Simulation summary

crystal	space group	system	theory	atomic volume [Å³/atom]	measured
RePt3O6	Cmmm	-	SOGGA	11.2	-
Ga5AsSe4	Immm	-	r2SCAN	20.0	-
scandium digermanide	Cmcm	-	HISS	18.1	-
B2 RhGa	Pm-3m	-	SevenNet-l3i5 (machine-learned potential)	14.1	volume = 13.55 Å³/atom (diffraction)
Pt5Si3	Pbam	-	r2SCAN	15.1	-
In2Al2NAs3	Pmm2	+1% strain applied along the [001] axis	MACE-MPA-0 (machine-learned potential)	22.3	-
TiTa4Fe5	P4/mmm	(001) in-plane biaxial strain of +1.2%	EAM (force field)	14.0	-
PdCd	Pm-3m	-	PBEsol+SOC	16.6	PdCd (P4/mmm): volume = 16.64 Å³/atom (diffraction)
Sr2SiCN4	C2/m	(001) in-plane biaxial strain of -1.6%	r2SCAN	18.3	-
Cs2Rb2AgAuP2	C2	-	PBEsol	31.8	-
RuCu3Al3	R3m	-	r2SCAN	13.4	-
MnSi2	Fm-3m	-	PBEsol	13.4	-
Ru3Ga2B2	Cmmm	-	PET-OMAD-S (machine-learned potential)	11.2	-
La4Sn3	R-3	-	PBEsol	31.8	-
α-WB	I41/amd	+1% biaxial strain in the (110) plane	PBEsol	10.4	unstrained WB (I41/amd): volume = 10.27 Å³/atom (diffraction)
1T-zirconium(IV) telluride	-	-1.6% strain applied along the [1-100] axis	r2SCAN+D3(BJ)	30.4	-
BaSbO3	C2/m	-	rSCAN	15.1	-
ordered In0.25Ga0.75S	R3m	at 4 GPa	PET-OMAD-S+D3(BJ) (machine-learned potential)	19.8	-
Ti4O5	I4/m	+2% biaxial strain in the (100) plane	GFN1-xTB (tight binding)	10.0	-
C4H4N8O2	P2_1/c	-1.2% strain applied along the [001] axis	r2SCAN+D3(BJ)	9.8	unstrained C4H4N8O2 (P21/c): volume = 10.03 Å³/atom (153 K, diffraction)
AgPb2GaS4	Pmn2_1	-	r2SCAN	27.4	-
HfNi4Cd	F-43m	-	HSE06	13.2	-
FePt2Ni	P4/mmm	-	EAM (force field)	12.7	-
In3GaAl2As6	Cm	(001) in-plane biaxial strain of +1.2%	HSE06	25.8	-